Computed values

With PET-OMat-S (machine-learned potential), we obtain for LuYFe4 (F-43m) a V/N of 15.4 Å³/atom.

With rigid-ion Morse (force field), we obtain for ZrGe₃O₈ (Cmmm, orthorhombic) a V/N of 10.2 Å³/atom.

Calculations on TaVN2 (P4/mmm) with GGA-PBEsol (remark: not the ground state; doubtful) yield a V/N of 9.7 Å³/atom.

With GGA-PBE, we obtain for ordered Cd₀.₅Mg₀.₅S₀.₅Se₀.₅ (P3m1, trigonal) a V/N of 26.3 Å³/atom.

Calculations on ordered In₁.₅Al₀.₅O₃ (R3, rhombohedral) (+1% (112̄0) biaxial strain) with MACE-MPA-0 (machine-learned potential) yield a V/N of 12.0 Å³/atom.

In experiments on ScAl3C3 (P63/mmc), the volume is 11.68 Å³/atom (diffraction). With DFT-LDA, we obtain for ScAl₃C₃ (P6₃/mmc, hexagonal) a V/N of 11.3 Å³/atom.

Calculations on Co₂Cu₃Al₂ (R3m, rhombohedral) (-0.5% (0001) biaxial strain) with GGA-PBEsol yield a V/N of 11.9 Å³/atom.

Calculations on GaC2N (Pmm2) with GGA-PBEsol yield a V/N of 8.3 Å³/atom.